* strontium germanate (P21/c): DFT-r2SCAN theoretical minimum direct band gap 4.09 eV; vs measured: SrGeO3 (cubic perovskite, Pm-3m): smallest direct gap 3.5 eV
* NaEu(CO3)2 (Pmc21): DFT-HSE06 theoretical minimum direct band gap 2.27 eV